Computed values

| crystal | space group | system | functional | remark | result | measured |
|---|---|---|---|---|---|---|
| Y₂MoO₆ | #13 | temperature: 300 | DFT (r2SCAN) | - | largest principal value of the r2SCAN BTE lattice thermal conductivity tensor at 300 K 4.75 W m-1 K-1; lattice contribution to the thermal conductivity at 300 K (directional average, single isotope per element, r2SCAN + BTE) 3.88 W m-1 K-1; r2SCAN BTE 4ph share of heat-carrying phonon scattering at T = 300 K 4.4 %; Λ50 at 300 K (phonon BTE, r2SCAN) 25.4 nm; lattice thermal conductivity κa at 300 K from r2SCAN BTE calculations 3.23 W m-1 K-1; phonon thermal conductivity along b at 300 K from r²SCAN Boltzmann transport calculations 4.75 W m-1 K-1 | - |
| chalcopyrite CuAlS2 | I-42d | - | DFT (r2SCAN) | - | volume per atom 18 Å³/atom | volume = 18.57 Å³/atom (diffraction) |
| MoRu₃ | #194 | - | anisotropic Eliashberg theory in r²SCAN | - | superconducting transition temperature from anisotropic Eliashberg theory in r2SCAN, including any correction for spin-orbit coupling 8.2 K | - |
| Zr₆Co₁₆Zn₇ | #225 | - | DFT (r2SCAN) | - | G-modulus 75 GPa; Young's modulus 188 GPa | - |
| Ba₂Sn | #62 | - | DFT (r2SCAN) | - | volume per atom 44 Å³/atom | - |
| chalcopyrite magnesium silicon phosphide | - | - | DD-r²SCANH | - | calculated energy gap 2.2 eV | band gap = 2.03 eV (chalcopyrite, 298 K, pseudodirect, E perpendicular to c, photoconductivity) |
| BaY₂PdO₅ | #127 | - | DFT (r2SCAN) | - | largest principal value of the r2SCAN BTE lattice thermal conductivity tensor at 300 K 3.81 W m-1 K-1 | - |
| Ag₇Te₂Br₃ | #36 | - | hybrid DFT (HSE06) | - | calculated lowest direct bandgap 1.77 eV | - |
| Ag₂MnSnS₄ | #82 | - | hybrid DFT (HSE06) | - | calculated lowest direct bandgap 1.80 eV; calculated band gap including spin-orbit coupling 1.79 eV | Ag2MnSnS4 (monoclinic): band gap = 2.0 eV |
| WRh₆Sn | #123 | (111) face | DFT (r2SCAN) | - | electron work function 4.5 eV | - |
| Sc₅SbSe₅ | #12 | - | Eliashberg theory (on r²SCAN's linear response, with PBEsol's spin-orbit correction) | - | Sommerfeld constant from r2SCAN with any spin-orbit coupling correction included 12.63 mJ/(mol K²); superconducting transition temperature from anisotropic Eliashberg theory in r2SCAN, including any correction for spin-orbit coupling 0.0 K; EPC constant λ 0.29; isotropic Eliashberg Tc 0.0 K; r2SCAN λ⟨ω²⟩ with spin-orbit correction where applied 132 meV²; r2SCAN logarithmically averaged phonon energy ħω_log, with the spin-orbit coupling correction if any 19.1 meV | - |
| spinel ZnCo₂S₄ | - | - | r²SCAN+rVV10 | - | heat of formation -0.7 eV atom⁻¹ | - |
| Gd₃GaS₆ | #36 | - | DFT (r2SCAN) | without LO-TO splitting | maximum zone-center phonon frequency (no LO-TO splitting) 368 cm-1 | - |
| Na₅Mn₃Sb₂O₁₀ | #1 | - | derived from displacements and Berry phases for the dielectric response (r²SCAN+U) | - | ω_min of the polar optical modes 80 cm-1 | - |
| triclinic La₂W₂O₉ | - | - | DFT (r2SCAN) | - | G-modulus 43 GPa; Young's modulus 112 GPa | - |
| Sr₄Ni₃O₉ | #150 | - | r²SCAN+U | the magnetic order is undecided | maximum magnetic moment on an individual atom 1.69 μ_B; μ_0M_s 0.04 T; magnetic energy difference ΔE = E_other − EFM (lowest-energy other order) 0.0 meV per magnetic atom | - |
| Tm2Te4O11 | C2/c | - | r²SCANh | - | volumetric mass density 7.13 g/cm³; decomposition energy (negative if stable) -9 meV/atom | - |
| Ni₂PdS₄ | #74 | - | r²SCAN+rVV10 | - | maximum magnetic moment on an individual atom 0.68 μ_B; μ_0M_s 0.01 T; unsigned degree of spin polarisation at EF 63 % | - |
| SrCu4Si2 | Cmmm | - | DFT (r2SCAN) | - | phonon contribution to the resistivity at T = 300 K along the best-conducting axis 11.88 uOhm cm | - |
| Ca₃Ga₂N₄ | #15 | - | DFT (r2SCAN) | - | largest principal value of the r2SCAN BTE lattice thermal conductivity tensor at 300 K 5.70 W m-1 K-1 | - |
| Ru₃ZnSi₂ | #164 | - | Meep, on r²SCAN | - | dense-line contrast of the mask 99.9 %; best focus (BF) difference between two pitches on the photomask 13.1 nm | - |
| Lu2SiI2 | R-3m | - | DFT (r2SCAN) | - | net spin moment 0.0 μB/atom | - |
| zinc-blende GaP | F-43m | - | derived from AMSET without the carriers' screening of phonons (r²SCAN's bands fitted to HSE06's, with spin-orbit coupling), and from the phonons' Boltzmann equation (r²SCAN+rVV10) | - | p-type zT_max at 600 K with κ_lat extrapolated from 300 K 0.062 | - |
| double perovskite Ba2MnMoO6 | Fm-3m | - | Boltzmann equation in r²SCAN+U | without scattering by spins | ratio of κph along the most conductive direction to that along the least conductive (300 K, Boltzmann equation, r²SCAN+U) 1.00; smallest principal value of the lattice thermal conductivity tensor at 300 K from the Boltzmann transport equation with r²SCAN+U 3.65 W m-1 K-1; r2SCAN+U BTE lattice thermal conductivity κ_lat at 300 K, averaged over x, y and z 3.65 W m-1 K-1; κl,avg at T = 300 K and grain size d = 50 nm from r²SCAN+U 2.7 W m-1 K-1 | - |